DFT results

Task: estimate the LAK result for 2H-WS2 in P63/mmc (-1.5% uniaxial strain along [11-20]).
Answer: computed smallest direct gap 2.055 eV
Experimentally, unstrained WS2 (P63/mmc) has a smallest direct gap of 1.97 eV (spectroscopic ellipsometry).